Simulation summary

According to r²SCANh, GaZr3N2 (space group P63/mmc, No. 194) has a magnetic moment per atom of 0.00 Bohr magnetons per atom.
According to r2SCAN, Sc5AsS4 (space group Immm) has a shear modulus G of 60 GPa and a modulus of elasticity of 151 GPa.
At the r2SCAN level, Ca5Cr3O12 (space group Pnma, No. 62) shows an E_form of -2.76 eV atom⁻¹.
At the r2SCAN level, HfMnSi2 (space group Pbam, No. 55) shows a crystal density of 8.37 g/cc, an E_compound − E_competing phases of -20 meV/atom, a cohesive energy Ec of 5.35 eV atom⁻¹ and a density of states at the Fermi level of 0.23 per eV per atom.
At the r2SCAN level, GdCoGa2 (space group Cmcm) shows a bulk elastic modulus of 91 GPa.
At the HSE06 level, WTe3O12 (space group P-1, No. 2) shows a crystal density of 6.63 g/cc and an E_compound − E_competing phases of 16 meV/atom.
According to the study of adsorption in HSE06+D4 (starting from r²SCAN's structures), a (110) slab of Ti2Si2O7 (space group C2/m, No. 12) has an energy of adsorption of CO from the D4-corrected HSE06 hybrid functional of -0.61 eV.
According to r2SCAN, Ba7Sn(BO3)6 (space group R-3, No. 148) has an E_form of -2.92 eV atom⁻¹.
According to r2SCAN, Ba2Au3Zn (space group Pmm2, No. 25) has an E_form of -0.72 eV atom⁻¹.
According to r²SCAN+rVV10, B2 ScPt has a crystal density of 11.37 g/cc, a cohesive energy Ec of 6.45 eV atom⁻¹ and a density of states at the Fermi level of 0.54 per eV per atom.
At the HSE06 level, HoSc(BO3)2 (space group R-3, No. 148) shows a crystal density of 5.02 g/cc and an E_compound − E_competing phases of 16 meV/atom.
At the r²SCAN+rVV10 level, GaGeSb (space group P-3m1, No. 164) shows a bulk elastic modulus of 58 GPa.
According to vdW-DF3-opt2, CsRhP (space group P4/nmm, No. 129) has a magnetic moment per atom of 0.00 Bohr magnetons per atom.
At the r2SCAN level, a (11-21) slab of Zr3O (space group P6322, No. 182) shows a ΔE_ads of undissociated H2 at the r²SCAN level of -0.53 eV.
According to G0W0@r²SCAN, palmierite-type Ba3Nb2O8 (space group R-3m) has a theoretical G0W0 band gap of 6.71 eV.
According to r2SCAN, the (0001) surface of NaZnGe (space group P-6m2) has a surface energy per unit area of 0.38 J/m^2.
According to r2SCAN, FeSiB (space group Cmcm, No. 63) has an E_form of 0.06 eV atom⁻¹.
At the r2SCAN level, the (010) surface of CaGeO3 perovskite (space group Pnma) shows a ΔE_ads of undissociated H2 at the r²SCAN level of -0.16 eV.
According to HSE06, LaFe3(BO3)4 (space group R32) has a volume per atom of 10.3 Å^3/atom. When LaFe3(BO3)4 (R32) is measured, the volume is 10.09 Å³/atom (diffraction).
According to QSGW with the vertex, BiGeTe3 (space group P-31m, No. 162) has a vertex-corrected QSGW band gap of 0.54 eV and a smallest direct gap in vertex-corrected quasiparticle self-consistent GW of 0.59 eV.
According to r2SCAN, α-Ti (space group P63/mmc, No. 194) has a crystal density of 4.59 g/cc, a cohesive energy Ec of 4.67 eV atom⁻¹ and a density of states at the Fermi level of 0.811 per eV per atom. When it is measured, the density is 4.54 g/cm³ (α (hcp), 293 K) and the cohesive energy is 4.85 eV per atom (tabulated as surface binding energy, taken equal to cohesive energy).
According to r2SCAN, a single calcium impurity atom in Pt2Si3 (space group P63/mmc, No. 194) has a dilute heat of solution of Ca of -1.07 eV, an enthalpy of dissolution per Ca atom at saturation of 1.27 eV and a Ca solute misfit volume ΔV of 11.2 Å^3.
At the r2SCAN level, Sc2PS (space group R-3m, No. 166) shows a volume per atom of 18.3 Å^3/atom.
At the PBEsol level, NbCoBe (space group Imma) shows a crystal density of 7.66 g/cc, an E_compound − E_competing phases of 40 meV/atom and a density of states at the Fermi level of 1.01 per eV per atom.
According to r²SCAN+rVV10, Sc4ZrN4 (space group I4/m, No. 87) has a shear modulus G of 128 GPa and a modulus of elasticity of 310 GPa.
At the r2SCAN level, a (110) slab of Ta5GeSi2 (space group I4/mcm, No. 140) shows a surface energy per unit area of 2.67 J/m^2.
At the r²SCAN+rVV10 level, Ga2GeTe (space group I-42d, No. 122) shows an elongation of the Wulff shape of 1.04, an equilibrium crystal shape (ECS) flatness of 1, a Wulff area ratio A_{hkl}/A_total for the dominant form of 38 %, a ⟨γ⟩_Wulff of 0.762 J/m^2, a formation energy ΔEf for a 5 nm crystallite of -0.069 eV atom⁻¹ and a degree of sphericity of the equilibrium crystal habit of 0.96.
At the HSE06 level, Na2Sn2Se3 (space group P21/c, No. 14) shows a theoretical Eg^dir of 1.87 eV and a theoretical fundamental gap including spin–orbit effects of 1.52 eV.
At the r2SCAN level, La3Ga5O12 (space group Ia-3d) shows a surface energy γ of the (001) face with its energetically favored termination of 1.119 J/m^2.
At the r²SCAN+rVV10 level, ordered GaSb0.5As0.5 (space group I-42d, No. 122) shows a crystal density of 5.51 g/cc, an E_compound − E_competing phases of 17 meV/atom and a cohesive energy Ec of 3.29 eV atom⁻¹.
According to r²SCAN+U, an interstitial Be atom in low-temperature orthorhombic La2NiO4 (remark: with the framework broken) has a single-atom beryllium binding energy in the host of -0.32 eV.
According to HSE06, Mg2SiO4 (space group Cmc21, No. 36) has a theoretical Eg^dir of 6.75 eV. In the lab, Mg2SiO4 (forsterite, olivine, Pnma) shows a band gap of 8.8 eV (approximate).